First-principles data

DFT-LDA gives BiSbSTe2 in #8 (-1.6% biaxial strain in the (100) plane) a calculated minimum direct band gap of 0.330 eV.

DFT (PBEsol) predicts that Pb2ScKS6 in #38 has a calculated minimum direct band gap of 0.507 eV.

HSE06@PBE predicts that Al3GaB2P6 in #8 (-3% biaxial strain in the (100) plane) has a calculated minimum direct band gap of 1.331 eV.

PBE+D3(BJ) predicts that W4S5Se3 in P3m1 (-2% biaxial strain in the (0001) plane) has a calculated minimum direct band gap of 1.566 eV.

DFT-LDA gives TiAl2BaO6 in #123 (on the lattice of BaAl2ZrO6) a calculated minimum direct band gap of 0.872 eV.

HSE06 hybrid DFT gives ZrTiO4 in Pc (-3.6% biaxial strain in the (010) plane) a calculated minimum direct band gap of 4.460 eV. Measurements on unstrained ZrTiO4 (alloy, Pbcn) find a band gap of 3.65 eV (diffuse reflectance at room temperature).

HSEsol gives scandium aluminate (ScAlO3) in #15 a calculated minimum direct band gap of 5.783 eV.

GW (G₀W₀@PBEsol) predicts that K2TaNbO6 in P4/mmm has a calculated minimum direct band gap of 3.146 eV.

B3LYP predicts that CsBrF in I4/mmm has a calculated minimum direct band gap of 4.327 eV.

mBJ gives YScInN3 in P3m1 a calculated minimum direct band gap of 2.788 eV.

HSE06@PBE gives Ba3AlAs3 in Cmce (+0.75% shear strain between [010] and [001]) a calculated minimum direct band gap of 1.306 eV.

DFT (PBEsol) gives sulvanite-type copper tantalum sulfide (on the lattice of Cu3TaSe4) a calculated minimum direct band gap of 2.352 eV.